Within r2SCAN, HfTiNi2Si2 (Amm2) (under biaxial strain of +3% in the (001) plane) is found to have a lattice parameter a of 3.722 Å, a unit-cell parameter b of 3.617 Å, a c of 13.15 Å, a ρ_calc of 7.502 g/cm3, an average nearest-neighbor distance ⟨dNN⟩ of 2.510 Å and a shortest Ti–X distance (X in the first shell) of 2.403 Å.
Within PBEsol, stannite-type Cu2MnGeSe4 is found to have a density of electronic states g(E) within roughly 0.2 eV on either side of the Fermi level of 0.194 states/eV per atom, a DOS spin polarization near EF of 8.46 %, an arithmetic mean of the Voigt and Reuss shear moduli of 22.11 GPa, a Hill-averaged Young's modulus of 59.74 GPa, a second-order elastic constant C11 of 85.01 GPa and a second-order elastic constant C12 of 61.81 GPa.
Rb3CoH6 (Fm-3m) (under biaxial strain of +2.4% in the (111) plane) was studied in MS2, where its me* equals 0.78 mₑ.
As measured, CsGaSe3 (P21/c) has a volume of 32.34 Å³/atom (diffraction). CsGaSe3 (Cc) was studied in HSE06, where its V/N equals 35.3 Å³ per atom.
Mg2ZrCu4Ge (P4/mmm) was studied in MACE-MPA-0 (machine-learned potential) (remark: without LO-TO splitting), where its ω_max(Γ) equals 283 cm^-1.
WPtNi2Al4 (R3m) (+1.5% uniaxial strain along [11-20]) was studied in PET-OMAD-S (machine-learned potential), where its strain energy equals 0.906 meV/atom and its σ_uniaxial (tensile > 0) equals 1.496 GPa.
Co2Cu2NiAg (Amm2) was studied in SevenNet-0 (machine-learned potential), where its V/N equals 12.5 Å³ per atom.
Within GFN1-xTB (tight binding), AlB4P3As2 (R3m) is found to have a bulk modulus of 127 GPa.